formula; space group; case; theory; remark; result; lab value
ordered Zr0.25Ti0.75O2; P1, triclinic; (001)-plane biaxial strain: +0.5%; GFN1-xTB (tight binding); doubtful: it relaxed to a cell whose proportions differ from the given one's by over 8%; calculated band gap 2.23 eV; -
α-V2O5; Pmmn, orthorhombic; -; PBE+D3(BJ); -; volume 12.9 Å³/atom; volume 12.65 Å³/atom (diffraction)
TaIrS4; Pmn21, orthorhombic; (001)-plane biaxial strain: +1.6%; HSE06@PBE; -; calculated smallest direct gap 1.198 eV; -
NaZn4Bi2; R-3m, rhombohedral; -; PBE; -; volume 22.1 Å³/atom; -
BiCuSeO; P4/nmm, tetragonal; pressurized to 4 GPa; PBE; -; volume 17.0 Å³/atom; -
Cd2Bi2Te5; P-3m1, trigonal; +1.5% strain along the [1-100] axis, no transverse cell relaxation; rev-vdW-DF2; doubtful; density of states within about 0.2 eV of the Fermi level 0.085 states/eV per atom; -
cubic LaCoO3; Pm-3m, cubic; pressurized to 3 GPa; PW91; -; "density of states within about 0.2 eV of the Fermi level 0.749 states/eV per atom; spin polarisation near the Fermi level -76.26 %; largest spin moment on one atom 1.172 μB"; -
CaF2-type CoSi2; -; -; LDA; -; volume 12.3 Å³/atom; volume 12.87 Å³/atom (diffraction)
Zn2BiBr; R3m, rhombohedral; -; PBE+D3(BJ); without LO-TO splitting; highest zone-center phonon 196 cm-1; -
Sc2Ge2Se5; P-3m1, trigonal; -; LDA; -; lowest optical phonon at the zone centre (negative if imaginary) 43.63 cm⁻¹; -
AgNiAsBr; R3m; -; PBE; -; volume 20.3 Å³/atom; -
LuScAl4O8; C2/m; on the lattice of LuScFe4O8; PBEsol; doubtful; density of states within about 0.4 eV of the Fermi level 0.284 states/eV per atom; -
ScInAl2N4; Pm; +2.4% uniaxial strain along [010]; PBE; -; "energy relative to the unstrained cell 4.595 meV/atom; uniaxial stress, positive in tension 4.782 GPa"; -
Ga5AlAs6; Cm; -; CHGNet 0.3.0 (machine-learned potential); -; volume 23.8 Å³/atom; -
WSSe; R3m, rhombohedral; pressurized to 1 GPa; GLLB-SC; -; calculated smallest direct gap 2.123 eV; WSSe (alloy, P63/mmc): optical gap 1.77 eV (1 layer, micro-photoluminescence peak)
WZ InP; -; -; PET-OMat-S (machine-learned potential); without LO-TO splitting; highest zone-center phonon 312 cm-1; InP (zinc blende (B3), F-43m): highest zone-centre phonon 306.9 cm⁻¹ (confocal micro-Raman)